Simulation summary

According to HSE06@PBE, the (110) surface of SnZrS4 (space group Imma) (5.1 Å thick layer) has a valence band maximum below the vacuum level of 6.6 eV.

According to GGA-PBEsol, the (001) surface of MoSi2-type CuHf2 (space group I4/mmm) (11.0 Å thick layer) has a theoretical bandgap of 0.0 eV.

At the r²SCAN level, the (110) surface of chalcopyrite AgGaS2 (space group I-42d) (14.0 Å film) shows a surface energy per unit area of 0.5 J m-2.

According to PW91, a (110) film of Si2N2O (about 9 Å thick, with P for the outermost N) has a valence band maximum below the vacuum level of 5.7 eV.

According to LDA, the (010) surface of NiPdGe2 (space group Pmc2_1) (17.8 Å thick layer) has a mean NN distance of 2.369 Å, a geometric slab thickness excluding atomic radii of 16.51 Å and a separation of the closest pair of atoms of 2.321 Å.

According to GGA-PBEsol, the (11-20) surface of CuAgCo (space group P3m1) (5.3 Å thick layer) (remark: not the ground state) has a density of electronic states g(E) within roughly 0.2 eV on either side of the Fermi level of 0.810 states/eV per atom, a spin polarisation in the vicinity of the Fermi level of -53.38 % and a maximum atom-resolved spin moment of 1.824 μB.

At the PBE+D3(BJ) level, Sb substituting for W in NbWS3Se (space group P3m1) (1 in 4) (remark: doubtful) shows a density of electronic states g(E) within roughly 0.4 eV on either side of the Fermi level of 0.508 states/eV per atom.

At the GGA-PBEsol level, ordered Sn0.25Ge0.75 (space group P-4m2) shows an a of 4.168 Å and a cell parameter along the c axis of 5.918 Å.

At the GGA-PBEsol level, Al3Ni2Pt (space group Cmmm) shows a density of electronic states g(E) within roughly 0.2 eV on either side of the Fermi level of 0.385 states/eV per atom.

In the lab, bulk Cr3B4 (Immm) shows a band gap of 0 eV (metallic, no gap). According to r2SCAN+rVV10, the (100) surface of Cr3B4 (space group Immm) (5.8 Å thick layer) (remark: doubtful) has a theoretical bandgap of 0.0 eV.

According to PBE+D3(BJ), SnSiGe8C2 (space group Cm) has a density of electronic states g(E) within roughly 0.4 eV on either side of the Fermi level of 0.095 states/eV per atom.

At the GGA-PBEsol level, the (11-20) surface of ordered Mg0.2Cd0.6Zn0.2Te (space group R3m) (4.5 Å thick layer) shows a mean NN distance of 2.686 Å, a geometric slab thickness excluding atomic radii of 2.883 Å and a separation of the closest pair of atoms of 2.560 Å.

According to MACE-MPA-0 (machine-learned potential), InCu3O2 (space group R-3m) has a min. optical phonon freq. at Γ (imag. as negative) of 37.66 1/cm.

According to GGA-PBEsol, the neutral point defect V_P (next to 1 Cu and 3 Zn) in ZnCuYP2 (space group P3m1) (30-atom host supercell) (remark: doubtful) has a net spin magnetic moment per cell of 0.488 μB and a maximum atom-resolved spin moment of 0.034 μB.

As measured, Ca2N (R-3m) has a work function of 3.5 eV (photoemission). At the GGA-PBE level, the (11-20) surface of Ca2N (space group R-3m) (9.0 Å thick layer) shows a vacuum work function of 2.3 eV.

At the GGA-PBEsol level, the (110) surface of chalcopyrite CdGeAs2 (space group I-42d) (4.2 Å thick layer) shows a mean NN distance of 2.416 Å, a geometric slab thickness excluding atomic radii of 3.226 Å and a separation of the closest pair of atoms of 2.352 Å.

At the HSE level, P substituting for Se in WMoSeTe3 (space group P3m1) (1 in 4) (remark: doubtful) shows a net spin magnetic moment per cell of 0.500 μB and a maximum atom-resolved spin moment of 0.096 μB.

When AlP (F-43m) is measured, the band gap is 2.5 eV (sphalerite, 298 K). According to HSE03, zinc blende AlP has a theoretical maximum bandgap in the neighbourhood of the Fermi energy of 2.107 eV and a theoretical energy gap between occupied and unoccupied states of 2.107 eV.

According to vdW-DF-cx, a slab cut parallel to the (010) plane of MnNb (thickness ≈ 11 Å, indexed as {110} in the underlying cubic cell, Cr substituted for the outermost Mn) has a vacuum work function of 4.3 eV.

At the GGA-PBEsol level, a neutral Li vacancy (2-fold site) in Li3N (space group P6/mmm) (32-atom cell, N-rich) shows an energy of formation of 2.3 eV.

According to GGA-PBEsol, the point defect Se_S (4-fold site) in Cu4KS3 (space group P4/mmm) (site fraction 1/12) has a substitution energy E_sub of 0.3 eV.

According to HSE, a sheet of MgSnBr6 has a valence band maximum below the vacuum level of 8.2 eV.

According to GGA-PBE, the (001) surface of B33 NiHf (space group Cmcm) (4.1 Å thick layer) has a density of electronic states g(E) within roughly 0.2 eV on either side of the Fermi level of 1.017 states/eV per atom.

At the GGA-PBEsol level, the (001) surface of NbTi2N3 (space group I4/mmm) (12.9 Å thick layer) shows a density of electronic states g(E) within roughly 0.2 eV on either side of the Fermi level of 0.475 states/eV per atom.

At the PET-OMat-S+D3(BJ) (machine-learned potential) level, the neutral point defect H_i in ordered GaTe0.25Se0.5S0.25 (space group P3m1) (pure-element reservoirs, 32-atom supercell) shows an energy of formation of 1.2 eV.

When undoped Ga2O3 (α, corundum, R-3c) is measured, the band gap is 5.1 eV. According to HSE06@PBE, the neutral point defect V_O in α-Ga2O3 (40-atom host supercell) (remark: doubtful: the cell, or its vacuum, may be too small for this result) has a theoretical maximum bandgap in the neighbourhood of the Fermi energy of 3.174 eV and a theoretical energy gap between occupied and unoccupied states of 3.174 eV.

Experiment gives bulk Li (R-3m) a band gap of 0 eV (a metal, no gap). According to GGA-PBEsol, the (11-20) surface of 9R Li (space group R-3m) (4.6 Å film) has a theoretical bandgap of 0.0 eV.

At the r²SCAN level, the point defect Ti_Al (site 1 of 5) in ordered AlP0.6As0.4 (space group R3m) (site fraction 1/15) shows an a of 3.931 Å, a cell parameter along the c axis of 48.34 Å, an average distance from the impurity site to the 4 nearest atoms of 2.471 Å and a change in average atomic volume of 0.734 %.

According to GGA-PBE, Li4SiO4 (space group Cmcm) has a V/N of 9 Å3/atom.

According to r²SCAN, the point defect Te_As in ordered KMgSb0.5As0.5 (space group C2/c) (site fraction 1/4) has an a of 9.434 Å, a unit-cell parameter b of 16.07 Å, a cell parameter along the c axis of 6.728 Å, an average distance from the impurity site to the 4 nearest atoms of 2.982 Å and a change in average atomic volume of 2.905 %.

According to LDA, a neutral F interstitial in GaAl5PAs5 (space group Pm) (24-atom cell, from the pure elements) (remark: doubtful: it includes the strain energy of another functional's geometry) has an energy of formation of -2.9 eV.

According to PBE+D3(BJ), the neutral point defect V_S in WSSe (space group P-3m1) (+1.5% biaxial strain in the (0001) plane of the ordered structure, 24-atom supercell) has a mean radial shift ⟨Δr⟩ of the defect's first neighbours (negative if inward) of -0.044 Å and a maximum host-atom displacement of 0.049 Å.